## NbIr (space group P4/mmm)
DFT-PBEsol results
atomic volume: 15.5 Å^3/atom
observed: volume 15.67 Å³/atom (diffraction)

## AgPt2Mg6 (space group P-3m1, #164)
DFT (r2SCAN) results
formation energy per atom: -0.50 eV/atom

## Y4C3 (space group I-43d, #220), at 1.5 GPa
DFT (r2SCAN) results
calculated bandgap: 0.74 eV

## La4CoAg2 (space group C2/m), at 6 GPa
DFT-PBEsol results
distance from Co to its farthest first-shell neighbor: 2.514 Å
volumetric change: -13.23 %

## Ni9FeHf2 (space group P4/mmm, #123)
DFT (r2SCAN) results
ρ_calc: 10.82 g cm⁻³
average nearest-neighbor distance ⟨dNN⟩: 2.526 Å
a-axis length: 3.651 Å
unit-cell edge length c: 10.83 Å
average distance from the Hf site to its 12 nearest neighbors: 2.605 Å

## Sb6MoO12 (space group R-3)
hybrid DFT (HSE06) results
ρ_calc: 5.175 g cm⁻³
average nearest-neighbor distance ⟨dNN⟩: 1.947 Å
a-axis length: 11.03 Å
unit-cell edge length c: 9.306 Å
average distance from the Sb site to its 6 nearest neighbors: 2.561 Å

## PuOI (space group P4/nmm, #129)
rVV10 results
a-axis length: 4.041 Å
unit-cell edge length c: 9.158 Å
ρ_calc: 8.593 g cm⁻³
average nearest-neighbor distance ⟨dNN⟩: 2.700 Å
observed: a = 4.034, c = 9.151 Å (PbFCl type), density 8.47 g/cm³ (tetragonal)

## Zn3MgSSe3 (space group P3m1, #156)
hybrid DFT (HSE06) results
calculated bandgap: 2.77 eV